* chalcopyrite LiInSe2 (I-42d), (110) surface: r2SCAN (remark: on (110), nearest to In and Se) DFT-r2SCAN reaction barrier for H2 dissociation from the adsorbed molecular precursor 1.18 eV, r2SCAN energy of H2 fragments coadsorbed on neighboring sites 0.04 eV
* trigonal ZnHfN2 (P3m1): the study of doping limits (r2SCAN, against HSE06's band edges) n-type dopability limit below the conduction-band minimum (CBM) 1.10 eV, Fermi-level limit for hole doping, measured upward from the top of the valence band 1.19 eV, doping limit (lesser of n-type and p-type) 1.10 eV
* orthorhombic rhodium silicide (Pnma): r2SCAN atomic volume 13.7 A^3/atom; vs experiment: RhSi (P21/c): volume 13.04 Å³/atom (diffraction)
* tetragonal ordered NiIn0.2Al0.8 (P4/mmm), (110) slab: r2SCAN ΔE_ads of undissociated H2 at the r²SCAN level -0.06 eV
* monoclinic PbTi3O7 (P2_1/m), (100) slab: r2SCAN+rVV10 E_vac − E_VBM 5.75 eV
* RbPt5Ge3 (Cmcm): r2SCAN bulk modulus 126 GPa
* Li3Ni4Ga2 (P-3m1): r2SCAN heat of formation -0.25 eV atom⁻¹
* triclinic LiAg23S8F8 (P1): evGW0 from r2SCAN minimum direct band gap (evGW0) 1.85 eV
* orthorhombic Cs2NaGaP2 (Ibam), start: r²SCAN: G0W0@r2SCAN minimum over k of E_c(k) − E_v(k) in r2SCAN-based G0W0 2.48 eV, E_g,dir − E_g (G0W0 on r2SCAN) 0.03 eV
* tetragonal Ti2Rh (I4/mmm): r2SCAN heat of formation -0.67 eV atom⁻¹
* monoclinic Ca3Si2P4 (P2_1/c), (10-1) slab: DD-RSH-CAM, as a correction to r2SCAN EA (DD-RSH-CAM) 2.84 eV, ionisation energy of the most stable surface (DD-RSH-CAM) 4.48 eV
* orthorhombic Y2Mo3O12 (Pbcn): DD-r2SCANH with spin-orbit coupling calculated energy band gap 7.52 eV; vs experiment: Y2Mo3O12 (phase not stated): optical gap 4.1 eV (undoped, sol-gel sample, absorbs water, optical absorption)
* tetragonal La2Pt4ZnSi3 (P-4m2): r2SCAN+rVV10 ρ 10.96 g/cc, formation energy ΔE_cp relative to the most competing phases -11 meV atom⁻¹, cohesive energy E_c 6.03 eV atom⁻¹, electronic DOS g(E_F) 0.49 per eV per atom
* monoclinic Ba2Y2O5 (C2/m): HSE06 calculated min. direct gap 4.52 eV
* rhombohedral germanium monotelluride: HSE06 calculated min. direct gap 1.07 eV
* X1-gadolinium oxyorthosilicate: a search for hops corrected in HSE06 (with a learned potential, which alone relaxed some or all structures) E_m (Cu_i, lowest-barrier path, HSE06) 0.818 eV